Calculated properties

As measured, CuFeO2 (R-3m) has an optical gap of 1.47 eV (at an unstated temperature).
Q: What does PBEsol+DMFT at 600 K with no U on the anions, paramagnetic give for delafossite CuFeO2 (R-3m) (double counting: following, bands: pbesol, kelvin: 600)?
A: The paramagnetic DMFT band gap is 1.7 eV, the DMFT long-time local moment along one axis in the paramagnetic state, maximum over sites is 4.63 μB and the highest DMFT-calculated instantaneous local moment along the quantization axis is 4.67 μB.